Computed values

| Formula | Symmetry | System | Theory | Remark | Result | experiment |
|---|---|---|---|---|---|---|
| Rh4AuPb3 | P4/mmm | - | vdW-DF-cx | - | average DOS within approximately ±0.2 eV of the Fermi level 0.424 states/eV per atom | - |
| Co7Ni2Cu | P3m1 | uniaxial strain ε = -2.4% along [0001] | r2SCAN meta-GGA | - | average DOS within approximately ±0.2 eV of the Fermi level 0.678 states/eV per atom; spin polarization near EF -61.44 %; maximum site-projected spin moment 1.864 μ_B; strain energy 7.096 meV atom⁻¹; uniaxial stress (+ tensile, − compressive) -8.649 GPa | - |
| Sn4C2AsSe | P-6m2 | - | vdW-DF3-opt1 | - | average DOS within approximately ±0.2 eV of the Fermi level 0.239 states/eV per atom | - |
| copper(II) fluoride | P4_2/mnm | - | DFT (PBEsol) | not the ground state | average DOS within approximately ±0.2 eV of the Fermi level 0.861 states/eV per atom; maximum site-projected spin moment 0.552 μ_B | CuF2 (monoclinic distorted rutile, P21/c): ordered moment = 0.75 μB (for Cu, neutron powder diffraction) |
| BaSrLiRuO6 | F-43m | - | r2SCAN+rVV10 | - | average DOS within approximately ±0.2 eV of the Fermi level 0.552 states/eV per atom | - |
| Co4Pt3Mn2 | C2/m | -3.6% (001) biaxial strain | optPBE-vdW | - | average DOS within approximately ±0.2 eV of the Fermi level 1.562 states/eV per atom; spin polarization near EF 10.36 %; maximum site-projected spin moment 2.490 μ_B | - |
| Pt2Pd3Cu | P4/mmm | uniaxially strained by +1.6% along [100], zero transverse strain | DFT (PBEsol) | - | average DOS within approximately ±0.2 eV of the Fermi level 1.540 states/eV per atom; strain energy 3.692 meV atom⁻¹; uniaxial stress (+ tensile, − compressive) 4.974 GPa | - |
| Mn3Co4 | I4/mmm | - | MS1 | - | average DOS within approximately ±0.2 eV of the Fermi level 0.762 states/eV per atom; spin polarization near EF 42.24 %; maximum site-projected spin moment 3.250 μ_B | - |